{"compound": "rhombohedral Zn8Al7SbAs8S8", "space_group": "R3m, rhombohedral", "method": "r²SCAN", "volume per atom [Å^3/atom]": 22}
{"compound": "monoclinic indium(II) selenide", "method": "r2SCAN+rVV10", "E_f [eV per atom]": -0.6, "experiment": "InSe (R3m): formation enthalpy -118 kJ/mol (at 298 K)"}
{"compound": "Na2BeSiSe4", "space_group": "C2/c", "method": "r²SCAN", "volume per atom [Å^3/atom]": 23}
{"compound": "rhombohedral Ba2LaCu4", "space_group": "R-3m, rhombohedral", "method": "r2SCAN+rVV10", "interlayer sliding barrier [meV Å⁻²]": 0.73, "sliding barrier ΔE_slide (larger value if there are two inequivalent gaps) [meV Å⁻²]": 0.73}
{"compound": "rhombohedral Li8InO6", "space_group": "R-3, rhombohedral", "method": "r²SCAN", "maximum atomic magnetic moment μ_max [μ_B]": 0.15, "saturation magnetization [T]": 0.09, "absolute value of the spin polarization at E_F [%]": 100}
{"compound": "orthorhombic Cs4BaCaH8", "space_group": "Cmmm, orthorhombic", "method": "r2SCAN+U ΔSCF, scaled to measurement", "est. first 4f-to-5d transition energy of Ce(III) in absorption [eV]": 2.17}
{"compound": "tetragonal Sr9Sb2Te6", "space_group": "P-4m2, tetragonal", "method": "r2SCAN+rVV10", "shear elastic modulus [GPa]": 22, "elastic modulus (E) [GPa]": 54}
{"compound": "monoclinic Rb2Zn3Sn2S8", "space_group": "C2, monoclinic", "method": "derived from HSE06, and from the study of doping limits (r2SCAN, against HSE06's band edges)", "width of the Fermi-level window between the doping limits [eV]": 0.57}
{"compound": "trigonal BaSr3Ni4", "space_group": "P3m1, trigonal", "method": "r²SCAN", "remark": "the magnetic order is undecided", "maximum atomic magnetic moment μ_max [μ_B]": 0.30, "saturation magnetization [T]": 0.00, "absolute value of the spin polarization at E_F [%]": 3, "energy by which FM order is favored over the best competing order [meV per magnetic atom]": -3}
{"compound": "La10Cu7O22", "space_group": "Cmmm", "method": "r2SCAN+U+rVV10", "bulk elastic modulus [GPa]": 154}
{"compound": "RuN2", "space_group": "Pnnm", "system": "(120) surface", "method": "r²SCAN", "workfunction [eV]": 4.4}
{"compound": "FeAsO4", "space_group": "P3121", "method": "HSE06", "net spin moment [Bohr magnetons per atom]": 0.0}
{"compound": "Ta2O5", "space_group": "I4/mmm", "method": "the study of doping limits (r2SCAN, against HSE06's band edges)", "Fermi-level limit for hole doping, measured upward from the top of the valence band [eV]": 1.25}
{"compound": "Ca5Tc6O24", "space_group": "C2", "method": "r²SCAN", "remark": "the magnetic order is undecided", "net spin moment [Bohr magnetons per atom]": 0.1}
{"compound": "Cu2NiTiO4", "space_group": "P2/c", "method": "r2SCAN+U", "calculated electronic band gap [eV]": 1.5}
{"compound": "orthorhombic Li3Ba3YSc2O9", "space_group": "C2221, orthorhombic", "method": "G0W0 from r2SCAN", "calculated E_g^G₀W₀ [eV]": 5.13}
{"compound": "FeOF", "space_group": "P2/m", "method": "r2SCAN+U", "net spin moment [Bohr magnetons per atom]": 0.0}
{"compound": "monoclinic Sr5Nb2O10", "space_group": "P21, monoclinic", "method": "r2SCAN+rVV10", "E_f [eV per atom]": -3.2}
{"compound": "monoclinic CuMgInTe3", "space_group": "Cm, monoclinic", "system": "(51-2) facet", "method": "r2SCAN+rVV10", "surface energy per unit area [J/m2]": 0.5}
{"compound": "hexagonal Mo3Ir3Ga", "space_group": "P63/m, hexagonal", "method": "r2SCAN+rVV10", "E_f [eV per atom]": -0.2}
{"compound": "Y6BiTe7I7", "space_group": "R32", "method": "r2SCAN+D4", "E_f [eV per atom]": -1.4}
{"compound": "monoclinic Cu(BF4)F2", "space_group": "P21/c, monoclinic", "method": "r2SCAN+rVV10", "volume per atom [Å^3/atom]": 11}
{"compound": "rhombohedral Cs2Sr3Si4Te4O24", "space_group": "R-3, rhombohedral", "method": "r2SCAN+rVV10", "volume per atom [Å^3/atom]": 14}
{"compound": "inverse spinel cupric ferrite", "space_group": "Imma, orthorhombic", "method": "HSE06", "calculated direct gap E_g^dir [eV]": 2.63}
{"compound": "3R-molybdenum(IV) telluride", "method": "optB86b-vdW", "ρ [g/cm³]": 7.63, "energy above the convex hull of competing phases [meV atom⁻¹]": -74, "experiment": "MoTe2 (P63/mmc): density 7780 kg/m³"}
{"compound": "tetragonal ZrSiP", "space_group": "P4/nmm, tetragonal", "method": "r²SCAN", "volume per atom [Å^3/atom]": 17}
{"compound": "LiCr4Tc(CO)20(C2HNF2)3(CN)F2", "space_group": "P1", "method": "r2SCAN+rVV10", "bulk elastic modulus [GPa]": 14}
{"compound": "trigonal Nb3Si2Se6F6", "space_group": "P321, trigonal", "method": "optB86b-vdW", "volume per atom [Å^3/atom]": 21}
{"compound": "tetragonal Ti2VCN2", "space_group": "I4/mmm, tetragonal", "system": "(001) facet", "method": "r²SCAN", "surface energy per unit area [J/m2]": 1.1}
{"compound": "trigonal Cs4LaH2S2", "space_group": "P-3m1, trigonal", "method": "r²SCAN", "ρ [g/cm³]": 3.56, "energy above the convex hull of competing phases [meV atom⁻¹]": 39, "cohesive energy of the solid [eV per atom]": 2.96, "DOS at the Fermi level [per eV per atom]": 0.30}
{"compound": "orthorhombic lithium manganese(II) phosphate", "space_group": "Pnma, orthorhombic", "method": "r2SCAN+U", "shear elastic modulus [GPa]": 46, "elastic modulus (E) [GPa]": 119}
{"compound": "orthorhombic Zn3Ga4Al3Ge3N13", "space_group": "C2221, orthorhombic", "method": "r²SCAN", "net spin moment [Bohr magnetons per atom]": 0.0}